ZrZnPbAl in Pmmm, No. 47, under biaxial strain of -2.4% in the (001) plane by HSE06 -> density of states within about 0.2 eV of the Fermi level 0.333 states/eV per atom, mean Fermi velocity 7.255 10⁵ m/s
HfNb2N in P4/nmm, No. 129 by HSE12s+SOC (remark: doubtful: the average over energy may be far from the value at the Fermi level itself, and can even change the other way) -> density of states within about 0.2 eV of the Fermi level 0.616 states/eV per atom
L12 YPd3 in Pm-3m by LDA+SOC -> density of states within about 0.2 eV of the Fermi level 0.552 states/eV per atom, mean Fermi velocity 4.128 10⁵ m/s
TaCoNiAl5 in Pmm2 by PBEsol -> density of states within about 0.2 eV of the Fermi level 0.467 states/eV per atom, shear modulus (Hill average) 83.03 GPa, Young's modulus (Hill average) 209.9 GPa, Poisson's ratio (Hill average) 0.264, longitudinal speed of sound in a polycrystal 6.292 km/s, transverse speed of sound in a polycrystal 3.563 km/s
Ti4O5 in I4/m, -2% biaxial strain in the (100) plane by GFN1-xTB (tight binding) -> density of states within about 0.2 eV of the Fermi level 1.529 states/eV per atom, energy relative to the unstrained cell -22.55 meV/atom, mean in-plane stress, positive in tension 8.364 GPa
Ce2STeH2 in P-3m1, No. 164 by MS1 -> density of states within about 0.2 eV of the Fermi level 1.777 states/eV per atom, spin polarisation near the Fermi level 100 %, largest spin moment on one atom 0.888 μB
Mg2ScIn3 in Cmmm, No. 65 by SG4 -> density of states within about 0.2 eV of the Fermi level 0.452 states/eV per atom
TaCr3Al2C2 in P3m1, No. 156 by r²SCAN+rVV10 -> density of states within about 0.2 eV of the Fermi level 0.651 states/eV per atom
Ga2S2Te in Immm, No. 71 by LDA -> density of states within about 0.2 eV of the Fermi level 0.251 states/eV per atom
CoAgAl6 in P-6m2 by r2SCAN -> density of states within about 0.2 eV of the Fermi level 0.463 states/eV per atom
HfZrTaSe6 in R3 by HSE06+D3(BJ) -> density of states within about 0.2 eV of the Fermi level 0.316 states/eV per atom
Al3BN2P2 in P3m1, No. 156 by vdW-DF2 -> density of states within about 0.2 eV of the Fermi level 0.035 states/eV per atom
TaCu5 in P4/mmm, No. 123 by HSE06 -> density of states within about 0.2 eV of the Fermi level 0.379 states/eV per atom
stannite-type copper manganese tin sulfide, under uniaxial strain of +1% in the [001] direction, other dimensions fixed by PBEsol -> density of states within about 0.2 eV of the Fermi level 0.150 states/eV per atom, spin polarisation near the Fermi level 26.91 %, largest spin moment on one atom 4.009 μB, energy relative to the unstrained cell 0.442 meV/atom, uniaxial stress, positive in tension 0.928 GPa; vs experiment: unstrained Cu2MnSnS4 (I-42m): ordered moment 4.28 μB (single crystal, for Mn, 2 K, single-crystal neutron diffraction)
FeNiSn in F-43m by LDA -> density of states within about 0.2 eV of the Fermi level 1.777 states/eV per atom, mean Fermi velocity 1.719 10⁵ m/s, spin polarisation near the Fermi level -75.79 %, largest spin moment on one atom 2.754 μB
La3Zn2Sn2 in Immm by r2SCAN -> density of states within about 0.2 eV of the Fermi level 0.714 states/eV per atom
ordered NiGe0.5Si0.5 in P4/nmm, No. 129 by mBEEF -> density of states within about 0.2 eV of the Fermi level 0.282 states/eV per atom
1T-hafnium ditelluride, [11-20] axis strained uniaxially by +0.8% by rev-vdW-DF2 -> density of states within about 0.2 eV of the Fermi level 0.287 states/eV per atom, mean Fermi velocity 4.477 10⁵ m/s, energy relative to the unstrained cell 0.349 meV/atom, uniaxial stress, positive in tension 0.536 GPa
D03 Cu3Al, under uniaxial strain of +1% in the [111] direction, other dimensions fixed by PBEsol -> density of states within about 0.2 eV of the Fermi level 0.268 states/eV per atom, mean Fermi velocity 11.75 10⁵ m/s, energy relative to the unstrained cell 1.024 meV/atom, uniaxial stress, positive in tension 2.899 GPa
Ta7Cr in I4/mmm, No. 139 by PBEsol -> density of states within about 0.2 eV of the Fermi level 1.229 states/eV per atom, shear modulus (Hill average) 64.49 GPa, Young's modulus (Hill average) 175.5 GPa, elastic constant C11 294.3 GPa, elastic constant C12 173.8 GPa, elastic constant C13 164.6 GPa
MoCr3Al2C2 in P3m1, No. 156 by r²SCAN+rVV10 -> density of states within about 0.2 eV of the Fermi level 0.672 states/eV per atom
Sr2Ti2Sb2OF2 in I4/mmm, No. 139, under biaxial strain of +2.25% in the (001) plane by LDA (VWN) -> density of states within about 0.2 eV of the Fermi level 0.436 states/eV per atom
IrNiCu2 in C2/m, No. 12 by HSE06 -> density of states within about 0.2 eV of the Fermi level 0.349 states/eV per atom, mean Fermi velocity 5.982 10⁵ m/s
Co2Ni3Pd3 in P2/m, No. 10, [010] axis strained uniaxially by -1% by PBEsol -> density of states within about 0.2 eV of the Fermi level 1.148 states/eV per atom, spin polarisation near the Fermi level -68.29 %, largest spin moment on one atom 1.837 μB, energy relative to the unstrained cell 0.924 meV/atom, uniaxial stress, positive in tension -2.595 GPa
LuScSi in I4/mmm, No. 139, under biaxial strain of -2% in the (001) plane by PBEsol -> density of states within about 0.2 eV of the Fermi level 1.267 states/eV per atom, energy relative to the unstrained cell 9.074 meV/atom, mean in-plane stress, positive in tension -3.271 GPa
CeAu2Ga2 in I4/mmm by WC -> density of states within about 0.2 eV of the Fermi level 1.573 states/eV per atom, spin polarisation near the Fermi level 60.31 %, largest spin moment on one atom 0.736 μB
ZrPdGe in P63mc, No. 186 by LDA (VWN) -> density of states within about 0.2 eV of the Fermi level 0.289 states/eV per atom
VSn2S6 in R-3, No. 148 by MS1 -> density of states within about 0.2 eV of the Fermi level 0.338 states/eV per atom
CaMnO2 in P4/mmm by PBEsol (remark: not the ground state) -> density of states within about 0.2 eV of the Fermi level 0.294 states/eV per atom, mean Fermi velocity 2.555 10⁵ m/s, spin polarisation near the Fermi level -62.23 %, largest spin moment on one atom 3.027 μB
SrAuGe3 in I4mm by HSE06 -> density of states within about 0.2 eV of the Fermi level 0.189 states/eV per atom
Sc5Rh4Cu in P4/mmm, +4.5% shear strain between [100] and [001] by vdW-DF-C09 -> density of states within about 0.2 eV of the Fermi level 0.439 states/eV per atom
TiFe4In in F-43m, No. 216 by HSE06 (remark: doubtful) -> density of states within about 0.2 eV of the Fermi level 0.543 states/eV per atom, spin polarisation near the Fermi level -67.15 %, largest spin moment on one atom 2.885 μB